Formula  Space group  System  Method  Remark  Result  measured
CoFe<sub>7</sub>  Im-3m  -  r2SCAN+DMFT at 600 K with a fixed double counting, paramagnetic  -  energy gap from paramagnetic DMFT 0.0 eV; largest single-axis instantaneous local moment from dynamical mean-field theory 2.42 μB; DMFT long-time local moment along one axis in the paramagnetic state, maximum over sites 1.95 μB  -
Mn3FeSi4  R3  -  DFT (r2SCAN)  -  D<sub>calc</sub> 5.96 g/cm³; energy relative to competing phases 21 meV per atom; cohesive energy per atom 4.44 eV/atom; Fermi-level density of states 0.29 per eV per atom  -
FeMnY<sub>2</sub>O<sub>6</sub>  P2<sub>1</sub>/c  -  DFT (r2SCAN)  -  shear modulus G 78 GPa; Young's modulus of elasticity 204 GPa  -
NbNaS<sub>6</sub>  Cc  (010) face  r2SCAN+rVV10  -  IP 5.1 eV  -
AlHf<sub>2</sub>Si<sub>2</sub>  Pbam  -  DFT (r2SCAN)  -  bulk modulus 143 GPa  -
CrNa<sub>2</sub>F<sub>4</sub>  P2<sub>1</sub>/c  -  r2SCAN+U fit to orders, Monte Carlo  -  T<sub>C</sub> (energy-mapping method) 8.0 K  -
CaSrH<sub>4</sub>  Pnma  -  DFT (r2SCAN)  -  first-stage gravimetric H<sub>2</sub> release capacity 2.30 %  -
ZnTi<sub>3</sub>O  Cmcm  (131) face  DFT (r2SCAN)  -  surface energy 2.0 J/m2  -
NiNbB<sub>3</sub>  Cmcm  -  DFT (r2SCAN)  the magnetic order is undecided  highest magnetic moment on any atom 0.16 μB; saturation magnetization 0.05 T; magnetic energy difference ΔE = E<sub>other</sub> − E<sub>FM</sub> (lowest-energy other order) 3 meV per magnetic atom  -
SiAs4Se8  P-4  -  r2SCAN+rVV10  -  ΔH<sub>f</sub> -0.2 eV/atom  -
anti-Ruddlesden-Popper Sr<sub>4</sub>Sb<sub>2</sub>O  -  -  r2SCAN+rVV10  -  ΔH<sub>f</sub> -1.8 eV/atom  -
MgCu4Sn-type Ni<sub>4</sub>MgLa  -  (110) face  DFT (r2SCAN)  -  electron work function 3.6 eV  -
perovskite VYO<sub>3</sub>  Pnma  -  DFT (r2SCAN)  -  average volume per atom 11 Å³ per atom  volume 11.14 Å³/atom (diffraction)
CaMgAsF  P4/nmm  -  DFT (r2SCAN)  -  D<sub>calc</sub> 3.49 g/cm³; energy relative to competing phases 84 meV per atom; cohesive energy per atom 4.10 eV/atom  -
CoSc<sub>5</sub>  C2/m  (100) face  DFT (r2SCAN)  -  surface energy 1.2 J/m2  -
half-Heusler NiScSb  -  -  DFT (r2SCAN)  -  average volume per atom 19 Å³ per atom  -
Fe<sub>5</sub>B<sub>2</sub>  Cmmm  -  revTPSS  -  ΔH<sub>f</sub> -0.2 eV/atom  -
NbTaMgBa<sub>3</sub>O<sub>9</sub>  P3m1  (11-21) face  DFT (r2SCAN)  -  surface energy 1.2 J/m2  -
Al2AsP  I-42d  (102) surface  r2SCAN+rVV10  -  IP 5.8 eV  -
Co<sub>3</sub>Fe<sub>2</sub>  I4/mmm  (001) face  DFT (r2SCAN)  -  electron work function 4.0 eV  -
CdSb<sub>2</sub>  I4<sub>1</sub>22  -  DFT (r2SCAN)  -  ΔH<sub>f</sub> -0.1 eV/atom  -
Au<sub>4</sub>CeBaGe<sub>4</sub>  P4mm  -  DFT (r2SCAN)  -  D<sub>calc</sub> 10.36 g/cm³; energy relative to competing phases 12 meV per atom; cohesive energy per atom 4.07 eV/atom; Fermi-level density of states 0.47 per eV per atom  -
CrNbSi  P-62m  -  DFT (r2SCAN)  -  highest magnetic moment on any atom 2.36 μB; saturation magnetization 0.58 T; absolute spin polarisation at the Fermi level 28 %; magnetic energy difference ΔE = E<sub>other</sub> − E<sub>FM</sub> (lowest-energy other order) 44 meV per magnetic atom  -
Bi<sub>3</sub>SeS<sub>2</sub>  P-3m1  -  r2SCAN+D4  -  average volume per atom 29 Å³ per atom  -